[DFT-PBEsol] trigonal Al1 Li1 S2 (space group P3m1), under biaxial strain of -3% in the (0001) plane: volume = 19 Å³ per atom
[DFT (r2SCAN)] hexagonal Ba3 P1 (space group P63/mcm), P = 4 GPa: volume = 38 Å³ per atom
[PET-OMat-S (machine-learned potential)] Ni6MoSi6 (space group P6/mmm): volume = 12 Å³ per atom
[DFT (r2SCAN)] ferroelectric LiNbO3 (space group R3c), at 6 GPa: volume = 10 Å³ per atom; vs experiment: LiNbO3 (R3c) at ambient pressure: volume 10.62 Å³/atom (293 K, diffraction)